DFT results

In the lab, TlI (Pm-3m) shows a volume of 36.99 Å³/atom (diffraction).
Q: What does DFT (LDA) give for cubic TlI?
A: The V/N is 34 A^3/atom.

Q: What does DFT (PBE) give for ordered Mg$_{0.5}$Zn$_{0.5}$In$_{2}$O$_{4}$ (F$\bar{4}$3m, No. 216)?
A: The lattice parameter a is 9.053 Å, the density ρ is 6.060 g/cm³, the nearest-neighbor distance averaged over all atoms is 2.097 Å, the smallest first-neighbour distance of magnesium is 2.051 Å and the first-shell Mg bond distance (max.) is 2.051 Å.

Q: What does vdW-DF-cx give for Ti2VSnSe8 (P-3m1)?
A: The DOS within ~0.4 eV of E$_{F}$ is 0.420 states/eV per atom, the DOS spin polarization near E$_{F}$ is 35.27 % and the largest single-site spin moment (m$_{max}$) is 1.248 μ_B.

In experiments on Ag (Fm-3m), the plasma energy is 9.2 eV (optical constants).
Task: estimate the DFT (PBEsol) result for Ag (Fm$\bar{3}$m, No. 225).
Answer: average v$_{F}$ 14.16 10⁵ m/s, directionally averaged bare plasma frequency 9.204 eV and (ρλ)_avg over directions 8.339 10⁻¹⁶ Ω m²

Q: What does DFT (PBE) give for H$_{4}$AsF (P6$_{3}$mc, No. 186)?
A: The V/N is 27 A^3/atom.

Task: estimate the DFT (r2SCAN) result for ordered In$_{0.8}$Ga$_{0.2}$As$_{0.2}$Sb$_{0.8}$ (R$\bar{3}$m, No. 166).
Answer: lattice parameter a 4.169 Å, lattice constant c 52.30 Å, density ρ 6.904 g/cm³, nearest-neighbor distance averaged over all atoms 2.920 Å, smallest first-neighbour distance of gallium 2.879 Å and first-shell Ga bond distance (max.) 2.879 Å

Q: What does DFT (r2SCAN) give for Ti$_{3}$VO$_{8}$ (Cm, No. 8) (-1% (001) biaxial strain)?
A: The largest single-site spin moment (m$_{max}$) is 0.970 μ_B, the ΔE vs. the undeformed cell is 2.848 meV per atom and the avg. in-plane stress (+ = tension) is -3.549 GPa.

Q: What does MACE-MPA-0+D3(BJ) (machine-learned potential) give for Sr$_{2}$HfPbO$_{6}$ (P4/mmm, No. 123)?
A: The lowest optical phonon frequency at Γ (imaginary shown as negative) is -87.35 1/cm.

Task: estimate the DFT (PBE) result for FeNi$_{2}$Ge (P4/mmm, No. 123) (+2% (001) biaxial strain) (remark: not the ground state).
Answer: V/N 12 A^3/atom

Q: What does DFT (r2SCAN) give for ordered ZnSe$_{0.4}$Te$_{0.6}$ (R3m, No. 160)?
A: The electron effective mass m* is 0.13 m₀.

When BP (F-43m) is measured, the Poisson's ratio is 0.19, the Vickers hardness is 33 GPa (indentation) and the Debye temperature is 985 K.
Task: estimate the rev-vdW-DF2 result for zinc-blende BP.
Answer: Poisson's ratio (Voigt–Reuss–Hill average) 0.125, Vickers hardness predicted by an empirical model 24.58 GPa, longitudinal wave speed c$_{L}$ in a polycrystal 11.29 km s⁻¹, v$_{t}$ (polycrystal) 7.394 km s⁻¹ and elastic Debye temperature θ$_{D}$ 1064 K

Task: estimate the DFT (LDA) result for Fe$_{2}$Co$_{3}$Pt$_{3}$ (Fmmm, No. 69) (remark: doubtful: it includes the strain energy of another functional's geometry).
Answer: formation energy per atom -0.1 eV/atom